cinnabar-type cadmium telluride, -0.5% axial strain in the [1-100] direction
functional: r2SCAN
V/N: 31.4 Å^3/atom
experiment: unstrained CdTe (F-43m): volume = 34.01 Å³/atom (diffraction)